First-principles data

Compound, Space group, Case, Method, Remark, Result, measured
orthorhombic ordered Si0.75Ge0.25O2, Pmmm, +1% uniaxial strain along [100], DFT-LDA, -, harmonic mean of the directional hole effective masses 1.259 m_0, -
monoclinic Co2WMoO8, P2, "-3.6% uniaxial strain along [100], other dimensions held", DFT (PBE), -, total magnetic moment per atom 0.50 μB/atom, -
rhombohedral ordered ScCl1.5Br1.5, R3, -, SevenNet-0+D3(BJ) (machine-learned potential), -, VRH shear modulus G 7.11 GPa; modulus of elasticity (Hill average) 17.72 GPa; stiffness matrix element C11 34.17 GPa; stiffness matrix element C12 10.77 GPa; stiffness matrix element C13 1.72 GPa; stiffness matrix element C33 17.08 GPa, -
cubic CdGa2S4, Fd-3m, -1.2% uniaxial strain along [001], mBJ, -, electron effective mass 0.49 m_0, "unstrained CdGa2S4 (I-4): electron mass 0.19 m_e (single crystal, in the basal plane, 10 K, analysis of measured exciton spectra)"
monoclinic LuScSi2O7, C2, +3.6% biaxial strain in the (100) plane, HSEsol, -, theoretical E_gap 6.45 eV, -
YSc2GaN4, Cm, at 8 GPa, DFT (PBE), -, electron effective mass 0.30 m_0, -
monoclinic AgCuAl2, Cm, -, DFT (PBE), -, unit-cell parameter a 9.062 Å; b-axis length 3.019 Å; unit-cell parameter c 4.582 Å; theoretical density 6.077 g/cm³; mean distance to the closest neighbouring atom 2.657 Å; lattice parameter β (conventional cell) 100.6 deg, -
alpha-PbO2, -, +2% biaxial strain in the (100) plane, DFT-LDA, doubtful: it relaxed to a cell whose proportions differ from the given one's by over 8%; without LO-TO splitting, ω_max(Γ) 590 1/cm, unstrained PbO2 (P42/mnm): highest zone-centre phonon 653 cm⁻¹ (Raman)
tetragonal ErCr4Ga8, I4/mmm, -, DFT (PBE), -, volume 15.4 Å³/atom, -
trigonal AuPdSn2, P-31m, at 2 GPa, DFT (PBEsol), -, unit-cell parameter a 7.162 Å; unit-cell parameter c 5.557 Å; theoretical density 10.91 g/cm³; mean distance to the closest neighbouring atom 2.754 Å; d_min(Au–first shell) 2.751 Å; longest Au–X distance (X = first-shell neighbor) 2.779 Å, -
cubic Cs2TlFeF6, Fm-3m, -, PET-OMat-S (machine-learned potential), -, volume 20.6 Å³/atom, -
ZrSn3Se8, P-3m1, +0.75% biaxial strain in the (0001) plane, r2SCAN meta-GGA, -, harmonic mean of the directional hole effective masses 0.493 m_0, -